Simulation summary

We ran HSE on NiV4S8 [C2/m] and found that its calculated energy band gap is 1.21 eV. When hexagonal WB<sub>2</sub>S<sub>4</sub> [No. 187] is calculated with HSE06+D3, the calculated energy band gap is 1.98 eV. In the lab, KCuZrSe3 (Cmcm) shows a band gap of 0.9 eV (powder, diffuse reflectance). When KCuZrSe3 [Cmcm] is calculated with HSE, the calculated energy band gap is 1.01 eV. When rhombohedral Sr<sub>3</sub>Zn<sub>2</sub>As<sub>2</sub>S<sub>2</sub> [No. 166] is calculated with HSE, the calculated energy band gap is 1.46 eV. We ran r²SCAN on tetragonal Hf<sub>5</sub>Au<sub>2</sub>Zn [No. 129] and found that its calculated energy band gap is 0.00 eV. We ran HSE on monoclinic La<sub>3</sub>ZnAlSeS<sub>6</sub> [No. 4] and found that its calculated energy band gap is 3.13 eV. When rhombohedral LuBi<sub>3</sub>O<sub>6</sub> [No. 148] is calculated with HSE, the calculated energy band gap is 3.45 eV. In experiments on BaAg2SiSe4 (I-42m), the band gap is 1.83 eV (tetragonal). We ran HSE on BaAg2SiSe4 [I-42m] and found that its calculated energy band gap is 1.25 eV. When monoclinic Li<sub>4</sub>Sc<sub>3</sub>Zr<sub>7</sub>Ir<sub>8</sub>Cu<sub>3</sub>Sn<sub>6</sub>Sb<sub>4</sub> [No. 8] is calculated with DD-r²SCANH with spin-orbit coupling, the calculated energy band gap is 0.89 eV. We ran r²SCAN on triclinic ordered Cd<sub>0.25</sub>Zn<sub>0.75</sub>In<sub>0.5</sub>Al<sub>0.5</sub>AsS [No. 1] and found that its calculated energy band gap is 1.73 eV. When monoclinic Ni<sub>3</sub>Ge<sub>3</sub>V<sub>2</sub>O<sub>12</sub> [No. 12] is calculated with r²SCAN+U, the calculated energy band gap is 1.63 eV. We ran r²SCANh on rhombohedral TiGe<sub>23</sub>N<sub>32</sub> [No. 166] and found that its calculated energy band gap is 2.91 eV. When Y16Ni15HfO56 [R-3m] is calculated with r²SCAN+U, the calculated energy band gap is 0.85 eV. We ran HSE on monoclinic Si<sub>2</sub>O<sub>3</sub>S<sub>2</sub> [No. 15] and found that its calculated energy band gap is 3.12 eV. When tetragonal Cs<sub>4</sub>KAu<sub>3</sub>Cl<sub>2</sub> [No. 99] is calculated with HSE, the calculated energy band gap is 0.92 eV. We ran r²SCAN on YPa3N4 [P4/nmm] and found that its calculated energy band gap is 0.00 eV. We ran GW (G0W0 from r²SCAN) on triclinic TlDy<sub>15</sub>O<sub>23</sub>(O<sub>2</sub>) [No. 1] (start: r²SCAN) (remark: 4f levels left out) and found that its calculated energy band gap is 4.70 eV. We ran GGA-PBEsol on trigonal Mg<sub>2</sub>Zr [No. 164] and found that its calculated energy band gap is 0.00 eV. We ran HSE06 with spin-orbit coupling on tetragonal ordered Cd<sub>0.75</sub>Zn<sub>0.25</sub>Te [No. 121] and found that its calculated energy band gap is 1.41 eV. When pyrite-type MgSe2 [Pa-3] is calculated with HSE, the calculated energy band gap is 2.64 eV. We ran HSEsol on tetragonal Mg<sub>26</sub>Cd<sub>9</sub>SnTe<sub>36</sub> [No. 115] and found that its calculated energy band gap is 1.55 eV. When triclinic Lu<sub>8</sub>Si<sub>4</sub>O<sub>19</sub>(O<sub>2</sub>) [No. 1] is calculated with r²SCAN, the calculated energy band gap is 4.45 eV. When monoclinic Ba<sub>6</sub>Al<sub>12</sub>O<sub>23</sub>(O<sub>2</sub>) [No. 5] is calculated with HSE, the calculated energy band gap is 5.85 eV. We ran r²SCAN+rVV10 on tetragonal OsIr<sub>2</sub> [No. 123] and found that its calculated energy band gap is 0.00 eV.